{"formula": "tetragonal Ba1 O6 Pb2 Zr1", "sg": "P4mm, No. 99", "xc": "r2SCAN", "atomic volume [Å³/atom]": 15.2}
{"formula": "A-type Lu₂O₃", "xc": "PBEsol", "atomic volume [Å³/atom]": 12.6, "lab value": "Lu2O3 (I213): volume 13.94 Å³/atom (diffraction)"}
{"formula": "trigonal Al4 As3 Bi3 Ga2", "sg": "P3m1, No. 156", "xc": "r²SCAN+D3(BJ)", "atomic volume [Å³/atom]": 27.1}
{"formula": "rhombohedral At2 Cl1 Lu1", "sg": "R3m, No. 160", "xc": "PET-MAD-S 1.6+D3(BJ) (machine-learned potential)", "atomic volume [Å³/atom]": 35.1}
{"formula": "cubic Cd1 Ir2 Sc1", "sg": "Fm3̄m, No. 225", "xc": "r2SCAN", "atomic volume [Å³/atom]": 16.6}
{"formula": "rhombohedral In5 N2 P2 Sb1", "sg": "R3m, No. 160", "xc": "BEEF-vdW", "atomic volume [Å³/atom]": 24.1}
{"formula": "hexagonal Hf2 Sn1", "sg": "P6₃/mmc, No. 194", "xc": "LDA", "atomic volume [Å³/atom]": 20.3}
{"formula": "tetragonal Al1 Fe1 Ge1", "sg": "I4mm, No. 107", "xc": "WC", "atomic volume [Å³/atom]": 13.0}
{"formula": "alpha-CF₄", "xc": "SevenNet-0+D3(BJ) (machine-learned potential)", "atomic volume [Å³/atom]": 13.9, "lab value": "volume 13.28 Å³/atom (diffraction)"}
{"formula": "trigonal Cd4 Se5 Te1 Zn2", "sg": "P3m1, No. 156", "xc": "PBE0", "atomic volume [Å³/atom]": 27.9}
{"formula": "body-centered cubic Rb", "xc": "r²SCAN+rVV10", "atomic volume [Å³/atom]": 91.5, "lab value": "volume 88.37 Å³/atom (77 K, diffraction)"}
{"formula": "triclinic Co1 Pt1 Se4", "sg": "P1, No. 1", "xc": "r²SCAN+rVV10", "atomic volume [Å³/atom]": 19.1}
{"formula": "CaPd5AlGa", "sg": "Cmmm", "xc": "r2SCAN", "atomic volume [Å³/atom]": 15.8}
{"formula": "rhombohedral Mn1 S1", "sg": "R3̄m, No. 166", "xc": "SevenNet-l3i5 (machine-learned potential)", "atomic volume [Å³/atom]": 16.8, "lab value": "Mn1 S1 (F-43m): volume 21.95 Å³/atom (diffraction)"}
{"formula": "orthorhombic Se3 Sn2 Zn1", "sg": "Immm, No. 71", "xc": "r2SCAN", "atomic volume [Å³/atom]": 24.5}
{"formula": "tetragonal N8 Si5 Sn1", "sg": "I4̄, No. 82", "xc": "PBEsol", "atomic volume [Å³/atom]": 10.4}
{"formula": "monoclinic As1 Sb1 Se1 Te2", "sg": "C2, No. 5", "xc": "TPSS", "atomic volume [Å³/atom]": 31.4}
{"formula": "rhombohedral Al4 C6 V3", "sg": "R3̄m, No. 166", "xc": "PBEsol", "atomic volume [Å³/atom]": 10.1}
{"formula": "tetragonal Al1 Co1 Ge1", "sg": "P4/nmm, No. 129", "xc": "PBEsol", "atomic volume [Å³/atom]": 14.5}
{"formula": "trigonal S", "sg": "P3₂21, No. 154", "case": "external pressure of 1 GPa", "xc": "MACE-MPA-0+D3(BJ) (machine-learned potential)", "atomic volume [Å³/atom]": 23.9, "lab value": "S (Fddd) at ambient pressure: volume 25.76 Å³/atom (298 K, diffraction)"}
{"formula": "monoclinic La1 O4 W1", "sg": "C2/c, No. 15", "case": "(010) plane strained biaxially by +2%", "xc": "PBEsol", "atomic volume [Å³/atom]": 13.6}
{"formula": "rhombohedral Hg1 Na4 P2", "sg": "R3̄m, No. 166", "case": "uniaxial strain ε = +0.75% along [0001]", "xc": "r2SCAN", "atomic volume [Å³/atom]": 26.1, "lab value": "unstrained Hg1 Na4 P2 (R-3m): volume 26.32 Å³/atom (diffraction)"}
{"formula": "HfSeTe", "sg": "I212121", "xc": "MACE-MPA-0 (machine-learned potential)", "atomic volume [Å³/atom]": 37.8}
{"formula": "Pd7GeSi6", "sg": "P4/mmm", "xc": "PBEsol", "atomic volume [Å³/atom]": 14.2}